According to HSE06, Sr3Co(CN)3 (P63/m) (temperature: 300) has a lattice thermal conductivity in its best direction at 300 K by the Boltzmann equation in HSE06 of 2.67 W/(m K), a mean lattice thermal conductivity with one isotope of each element at 300 K by the Boltzmann equation in HSE06 of 1.85 W/(m K), a share of the heat-carrying phonons' scattering that is by four-phonon collisions at 300 K by the Boltzmann equation in HSE06 of 32.0 %, a free path beyond which half of the heat is carried at 300 K by the Boltzmann equation in HSE06 of 16.7 nm, a lattice thermal conductivity along a at 300 K by the Boltzmann equation in HSE06 of 1.44 W/(m K) and a lattice thermal conductivity along b at 300 K by the Boltzmann equation in HSE06 of 1.44 W/(m K).
At the HSE06 level, Cs2ZnSnTe4 (I-42m) shows a lattice thermal conductivity in its best direction at 300 K by the Boltzmann equation in HSE06 of 1.50 W/(m K).
According to HSE06, chalcopyrite ZnGeP2 (I-42d) (temperature: 300) has a lattice thermal conductivity in its best direction at 300 K by the Boltzmann equation in HSE06 of 42.09 W/(m K), a mean lattice thermal conductivity with one isotope of each element at 300 K by the Boltzmann equation in HSE06 of 43.98 W/(m K), a share of the heat-carrying phonons' scattering that is by four-phonon collisions at 300 K by the Boltzmann equation in HSE06 of 8.3 %, a free path beyond which half of the heat is carried at 300 K by the Boltzmann equation in HSE06 of 520.0 nm, a lattice thermal conductivity along a at 300 K by the Boltzmann equation in HSE06 of 40.29 W/(m K) and a lattice thermal conductivity along b at 300 K by the Boltzmann equation in HSE06 of 40.29 W/(m K). When it is measured, the thermal conductivity is 35 W/(m K) (single crystal, in the basal plane).
At the HSE06+D3 level, BiSbTe3 (R3m) (temperature: 300) shows a lattice thermal conductivity in its best direction at 300 K by the Boltzmann equation in HSE06 of 2.18 W/(m K), a mean lattice thermal conductivity with one isotope of each element at 300 K by the Boltzmann equation in HSE06 of 1.88 W/(m K), a share of the heat-carrying phonons' scattering that is by four-phonon collisions at 300 K by the Boltzmann equation in HSE06 of 7.9 %, a free path beyond which half of the heat is carried at 300 K by the Boltzmann equation in HSE06 of 17.4 nm, a lattice thermal conductivity along a at 300 K by the Boltzmann equation in HSE06 of 2.18 W/(m K) and a lattice thermal conductivity along b at 300 K by the Boltzmann equation in HSE06 of 2.18 W/(m K). In the lab, BiSbTe3 (R-3m) shows a thermal conductivity of 0.6 W/(m K) (single crystal, in the basal plane, 298 K, lattice part, p-type).
According to HSE06, AgZn2GaS4 (I-42m) has a lattice thermal conductivity in its best direction at 300 K by the Boltzmann equation in HSE06 of 5.84 W/(m K).
At the HSE06 level, Ra5Ta4O15 (P-3m1) (temperature: 300) shows a lattice thermal conductivity in its best direction at 300 K by the Boltzmann equation in HSE06 of 2.56 W/(m K), a mean lattice thermal conductivity with one isotope of each element at 300 K by the Boltzmann equation in HSE06 of 2.30 W/(m K), a share of the heat-carrying phonons' scattering that is by four-phonon collisions at 300 K by the Boltzmann equation in HSE06 of 8.0 %, a free path beyond which half of the heat is carried at 300 K by the Boltzmann equation in HSE06 of 18.0 nm, a lattice thermal conductivity along a at 300 K by the Boltzmann equation in HSE06 of 2.56 W/(m K) and a lattice thermal conductivity along b at 300 K by the Boltzmann equation in HSE06 of 2.56 W/(m K).
According to HSE06, MgHgSi2P4 (I-4) (temperature: 300) has a lattice thermal conductivity in its best direction at 300 K by the Boltzmann equation in HSE06 of 7.81 W/(m K), a mean lattice thermal conductivity with one isotope of each element at 300 K by the Boltzmann equation in HSE06 of 7.82 W/(m K), a share of the heat-carrying phonons' scattering that is by four-phonon collisions at 300 K by the Boltzmann equation in HSE06 of 16.7 %, a free path beyond which half of the heat is carried at 300 K by the Boltzmann equation in HSE06 of 213.3 nm, a lattice thermal conductivity along a at 300 K by the Boltzmann equation in HSE06 of 7.81 W/(m K) and a lattice thermal conductivity along b at 300 K by the Boltzmann equation in HSE06 of 7.81 W/(m K).
At the HSE06+D3 level, La2TeS2 (P-3m1) (temperature: 300) shows a lattice thermal conductivity in its best direction at 300 K by the Boltzmann equation in HSE06 of 7.13 W/(m K), a mean lattice thermal conductivity with one isotope of each element at 300 K by the Boltzmann equation in HSE06 of 6.24 W/(m K), a share of the heat-carrying phonons' scattering that is by four-phonon collisions at 300 K by the Boltzmann equation in HSE06 of 8.0 %, a free path beyond which half of the heat is carried at 300 K by the Boltzmann equation in HSE06 of 40.2 nm, a lattice thermal conductivity along a at 300 K by the Boltzmann equation in HSE06 of 5.67 W/(m K) and a lattice thermal conductivity along b at 300 K by the Boltzmann equation in HSE06 of 5.67 W/(m K).
According to HSE06, LaTiSbO6 (P312) (temperature: 300) has a lattice thermal conductivity in its best direction at 300 K by the Boltzmann equation in HSE06 of 5.74 W/(m K), a mean lattice thermal conductivity with one isotope of each element at 300 K by the Boltzmann equation in HSE06 of 5.31 W/(m K), a share of the heat-carrying phonons' scattering that is by four-phonon collisions at 300 K by the Boltzmann equation in HSE06 of 5.2 %, a free path beyond which half of the heat is carried at 300 K by the Boltzmann equation in HSE06 of 21.1 nm, a lattice thermal conductivity along a at 300 K by the Boltzmann equation in HSE06 of 5.74 W/(m K) and a lattice thermal conductivity along b at 300 K by the Boltzmann equation in HSE06 of 5.74 W/(m K).
At the HSE06 level, Gd2MoO6 (P212121) (temperature: 300) (remark: without scattering by spins) shows a lattice thermal conductivity in its best direction at 300 K by the Boltzmann equation in HSE06 of 2.73 W/(m K), a mean lattice thermal conductivity with one isotope of each element at 300 K by the Boltzmann equation in HSE06 of 2.65 W/(m K), a lattice thermal conductivity along a at 300 K by the Boltzmann equation in HSE06 of 2.54 W/(m K), a lattice thermal conductivity along b at 300 K by the Boltzmann equation in HSE06 of 2.73 W/(m K) and a lattice thermal conductivity along c at 300 K by the Boltzmann equation in HSE06 of 2.65 W/(m K).
According to HSE06, Cr2SiO4 (Fddd) (temperature: 300) (remark: without scattering by spins) has a lattice thermal conductivity in its best direction at 300 K by the Boltzmann equation in HSE06 of 22.96 W/(m K), a mean lattice thermal conductivity with one isotope of each element at 300 K by the Boltzmann equation in HSE06 of 14.81 W/(m K), a lattice thermal conductivity along a at 300 K by the Boltzmann equation in HSE06 of 14.81 W/(m K), a lattice thermal conductivity along b at 300 K by the Boltzmann equation in HSE06 of 6.39 W/(m K) and a lattice thermal conductivity along c at 300 K by the Boltzmann equation in HSE06 of 22.96 W/(m K).
At the HSE06 level, orthorhombic ZnSnN2 (Pna21) shows a lattice thermal conductivity in its best direction at 300 K by the Boltzmann equation in HSE06 of 47.72 W/(m K) and a rise in the lattice thermal conductivity in HSE06 at 300 K with one isotope of each element of 15.1 %.
According to HSE06, geikielite (MgTiO3) (R-3) (temperature: 300) has a lattice thermal conductivity in its best direction at 300 K by the Boltzmann equation in HSE06 of 11.46 W/(m K), a mean lattice thermal conductivity with one isotope of each element at 300 K by the Boltzmann equation in HSE06 of 11.26 W/(m K), a share of the heat-carrying phonons' scattering that is by four-phonon collisions at 300 K by the Boltzmann equation in HSE06 of 4.5 %, a free path beyond which half of the heat is carried at 300 K by the Boltzmann equation in HSE06 of 43.5 nm, a lattice thermal conductivity along a at 300 K by the Boltzmann equation in HSE06 of 11.46 W/(m K) and a lattice thermal conductivity along b at 300 K by the Boltzmann equation in HSE06 of 11.46 W/(m K). In experiments on it, the thermal conductivity is 6.7 W/(m K) (ceramic, 298 K, 1.7% porosity).
According to HSE06, chalcopyrite AgGaS2 (I-42d) (temperature: 300) has a lattice thermal conductivity in its best direction at 300 K by the Boltzmann equation in HSE06 of 1.55 W/(m K), a mean lattice thermal conductivity with one isotope of each element at 300 K by the Boltzmann equation in HSE06 of 1.51 W/(m K), a share of the heat-carrying phonons' scattering that is by four-phonon collisions at 300 K by the Boltzmann equation in HSE06 of 25.6 %, a free path beyond which half of the heat is carried at 300 K by the Boltzmann equation in HSE06 of 48.1 nm, a lattice thermal conductivity along a at 300 K by the Boltzmann equation in HSE06 of 1.55 W/(m K) and a lattice thermal conductivity along b at 300 K by the Boltzmann equation in HSE06 of 1.55 W/(m K). As measured, it has a thermal conductivity of 1.5 W/(m K) (in the basal plane, 300 K).
At the HSE06 level, AgCuCdSnSe4 (I-4) (temperature: 300) shows a lattice thermal conductivity in its best direction at 300 K by the Boltzmann equation in HSE06 of 2.27 W/(m K), a mean lattice thermal conductivity with one isotope of each element at 300 K by the Boltzmann equation in HSE06 of 2.13 W/(m K), a share of the heat-carrying phonons' scattering that is by four-phonon collisions at 300 K by the Boltzmann equation in HSE06 of 28.0 %, a free path beyond which half of the heat is carried at 300 K by the Boltzmann equation in HSE06 of 99.2 nm, a lattice thermal conductivity along a at 300 K by the Boltzmann equation in HSE06 of 2.27 W/(m K) and a lattice thermal conductivity along b at 300 K by the Boltzmann equation in HSE06 of 2.27 W/(m K).
At the HSE06 level, K2Ca2Si2O7 (P-31m) shows a lattice thermal conductivity in its best direction at 300 K by the Boltzmann equation in HSE06 of 3.48 W/(m K).